Benchmark for Ca4Au10In3 (Cmce)

Volume. In the lab it is 20.62 Å³/atom (273 K, diffraction). Calculations give 20.94 Å³/atom with DFT-r2SCAN.